Calculated properties

At the DFT-LDA level, Sn2InCu (space group P4/mmm, tetragonal) shows a D(E) averaged from about 0.4 eV below to about 0.4 eV above EF of 0.409 states/eV per atom. At the vdW-DF-C09 level, ordered Mo0.75W0.25O3 (space group Cm, monoclinic) (remark: doubtful) shows a conduction-band effective mass of 0.87 m_e. According to HSE, the (010) surface of V2Se3 (space group P21/m) (6.5 Å film) has a D(E) averaged from about 0.2 eV below to about 0.2 eV above EF of 0.280 states/eV per atom. According to HISS, a GaKH2(001) slab (space group Cmcm, orthorhombic) (9.0 Å thick film) has a computed lowest direct bandgap of 1.053 eV. According to r²SCAN, a neutral V_In center (site 4 of 4) in In7NP6 (space group Imm2, orthorhombic) (cell size N_atoms = 28) (remark: doubtful: the moment doesn't fit the electron count, so bands are partly filled on this k-mesh) has a computed E_LUMO − E_HOMO of 0.000 eV. At the mBEEF level, GaAu2Sr (space group P63/mmc, hexagonal) shows a D(E) averaged from about 0.4 eV below to about 0.4 eV above EF of 0.433 states/eV per atom. According to GGA-PBEsol, Li substituting for Cu in LaCuZnGa2 (space group I-4m2) (1 in 5) has a substitution energy of 0.01 eV. According to r2SCAN+rVV10, Cl substituting for O (site 3 of 3) in CsNbP2O8 (space group C2/m) (1 in 24) has a computed largest gap near EF of 2.834 eV and a computed E_LUMO − E_HOMO of 0.642 eV. According to HSE, PdNaKS2 (space group Cmc21, orthorhombic) (remark: doubtful) has a hole effective mass (harmonic mean over directions) of 2.067 m_e. At the HISS level, a neutral V_Sc center in In8NiSc2 (space group P4/mmm, tetragonal) (cell size N_atoms = 33) shows a D(E) averaged from about 0.4 eV below to about 0.4 eV above EF of 0.318 states/eV per atom. According to r²SCAN, a Cu8Fe(001) slab (space group I4/mmm, tetragonal) (7.1 Å thick film) (remark: not the ground state) has a computed Eg of 0.00 eV. At the GGA-PBEsol level, a Cu4Ni4Pt(100) slab (space group I4/mmm, tetragonal) (3.8 Å thick film) shows an electron work function of 4.47 eV. According to GGA-PBEsol, Pt3Hf2Mg2 (space group R-3m, rhombohedral) has a computed Eg of 0.00 eV. According to GGA-PBEsol, NbRbCsI6 (space group F-43m, cubic) has a V/N of 39.9 Å³/atom. At the r²SCAN level, the (110) surface of Sr3In4Ge2 (space group C2/m) (4.3 Å film) shows a mean nearest-neighbour distance of 2.805 Å, a film thickness measured between the outermost atomic centers of 2.997 Å and a smallest interatomic separation of 2.634 Å. At the HSE level, the (11-20) surface of InAl4P4As (space group R3m) (4.0 Å film) shows a computed Eg of 2.89 eV. According to HSE, NbRuO4 (space group P-421m, tetragonal) has a V/N of 10.9 Å³/atom. According to PBEsol+D3, a 2D sheet of Ga2InTe2Se (space group Cm, monoclinic) (number of layers: 2) has a hole effective mass (harmonic mean over directions) of 0.451 m_e. At the GGA-PBEsol level, SnGeTeS3 (space group P1, triclinic) shows a hole effective mass (harmonic mean over directions) of 0.675 m_e and a mixing enthalpy with respect to I-4 SnGeS4 and I-4 SnGeTe4 of 11.22 meV per atom. At the GGA-PBEsol level, a neutral V_O center in IrTi3O (space group I4/mcm, tetragonal) (supercell size: 30 atoms, reference: pure elements) shows an energy of formation of 5.93 eV. At the rev-vdW-DF2 level, gamma′-gallium selenide (space group R-3m, rhombohedral) shows a V/N of 25.0 Å³/atom. In experiments on GaSe (P63/mmc), the volume is 24.13 Å³/atom (diffraction). According to MS1, a Ge_Al center in AlLiSi2O6 (space group C222, orthorhombic) (1 of 4 replaced) has a computed largest gap near EF of 3.424 eV and a computed E_LUMO − E_HOMO of 0.628 eV. According to BLYP, a Hg5BeTe6(010) slab (space group Cm, monoclinic) (20.2 Å thick film) has an E_vac − E_CBM of 4.32 eV. According to r²SCAN, an As_S center (site 2 of 4) in SnMo3S4Se4 (space group P3m1, trigonal) (1 of 12 replaced) has a D(E) averaged from about 0.4 eV below to about 0.4 eV above EF of 0.197 states/eV per atom. According to SevenNet-0 (machine-learned potential), Ga2Au2YBa7 (space group I4/mmm, tetragonal) (dopants on nearby sites) has an energy change ΔE on forming the pair from isolated defects of -0.090 eV. According to r²SCAN, a neutral Sr vacancy (site 1 of 2) in Sr3HfAl2O9 (space group P-3m1) (45-atom cell, from the pure elements) has an energy of formation of 10.14 eV. According to SG4, a neutral V_Pb center (site 1 of 3) in SnPb5Se6 (space group P-3m1, trigonal) (supercell size: 36 atoms, reference: pure elements) has an energy of formation of 1.66 eV. According to r2SCAN+SOC, a Be_Sn center in SnTi3 (space group Pm-3m, cubic) (1 of 8 replaced) has a D(E) averaged from about 0.4 eV below to about 0.4 eV above EF of 1.307 states/eV per atom. According to GGA-PBEsol, a neutral Si_Bi center in a sheet of SiBiTe3 (cell size N_atoms = 30) has a computed largest gap near EF of 0.612 eV and a computed E_LUMO − E_HOMO of 0.000 eV. At the PET-OMat-S (machine-learned potential) level, a neutral V_Al center (8-fold site) in Al9Ru2Y3 (space group Immm, orthorhombic) (supercell size: 28 atoms, reference: pure elements) shows an energy of formation of 1.86 eV. At the WC level, a L12-ordered Cu3Ag(111) slab (8.6 Å thick film) shows a computed Eg of 0.00 eV. At the r2SCAN+SOC level, a ZnTa2Ti2(100) slab (space group Fmmm, orthorhombic) (3.5 Å thick film) shows a γ_surf of 2.19 J m-2.